Experiment gives ZrSiO4 (I41/amd) a band gap of 7.1 eV (estimate from synchrotron-excited luminescence spectra). When ZrSiO4 in I41/amd is calculated with QSGW with the vertex, the band gap by QSGW with the vertex is 8.11 eV and the least direct gap by QSGW with the vertex is 8.42 eV.
We ran QSGW with the vertex on MgKSb in P4/nmm, tetragonal and found that its band gap by QSGW with the vertex is 2.45 eV and its least direct gap by QSGW with the vertex is 2.47 eV.